Calculations on SrPbO₃ [R-3] with HISS+SOC yield a calculated smallest direct gap of 3.951 eV and a hole mass (harmonic mean over directions) of 2.997 m_e. Experimentally, SrPbO3 (Pnma) has a band gap of 1.76 eV (optical).